Computed values

Crystal, Symmetry, Case, Method, Result, measured
RhNiAs, P4/nmm, -, LDA, electronic DOS in a window of about ±0.4 eV centered on the Fermi energy 0.260 states/eV per atom, -
CdMgSSe(11-20) slab, #156, 6.3-Å-thick slab, HSE06@PBE, electron affinity (EA) 3.4 eV, -
B20 PtAl(001) slab, #198, 7.4-Å-thick slab, r²SCAN+rVV10, electronic DOS in a window of about ±0.2 eV centered on the Fermi energy 0.325 states/eV per atom, -
MoGeSi(110) slab, #107, 9.2-Å-thick slab, PBEsol, surface energy 2.2 J/m^2, -
sodium lithium gallium telluride (NaLiGa2Te4), #82, -, PBEsol, a-axis lattice constant 6.756 Å; unit cell dimension c 11.11 Å; theoretical density 4.454 g/cm3; mean nearest-neighbour distance 2.692 Å; shortest interatomic distance d_min 2.612 Å, -
zirconium titanate, #13, -, r²SCANh, computed Eg 4.1 eV, "ZrTiO4 (alloy, Pbcn): band gap = 3.65 eV (diffuse reflectance at room temperature)"
barium strontium hafnium oxide (BaSrHf2O6), #225, -, SevenNet-l3i5 (machine-learned potential), E_form -3.4 eV atom⁻¹, -
calcium silver phosphide (CaAg2P2), #139, "(100) facet, 8.4-Å-thick slab", SevenNet-l3i5 (machine-learned potential), surface energy 0.6 J/m^2, -
intermetallic FeCo4(110) slab, #139, 5.2-Å-thick slab, PBEsol, electronic DOS in a window of about ±0.2 eV centered on the Fermi energy 1.259 states/eV per atom; spin polarization near the Fermi level -74.96 %; maximum atom-resolved spin moment 2.832 μB, -
NbWSe2S2, #156, "neutral Nb vacancy defect, supercell size: 24 atoms", PBE+D3(BJ), electronic DOS in a window of about ±0.4 eV centered on the Fermi energy 0.261 states/eV per atom, -
scandium silver sulfide (ScAgS2), #160, "(11-20) facet, 7.4-Å-thick slab", HSE06, computed smallest valence-to-conduction band gap at the same k-point 2.776 eV, -
indium gallium nitride (InGa2N3), #36, -, LDA, computed largest spacing between adjacent energy levels near the Fermi level 0.633 eV; computed gap between the highest occupied and lowest unoccupied levels 0.633 eV, -